Yb4Rh7Ge6 (Im-3m): theory against experiment

Volume: measured: 16.53 Å³/atom (diffraction) | calculated: r²SCAN 16.97 Å³/atom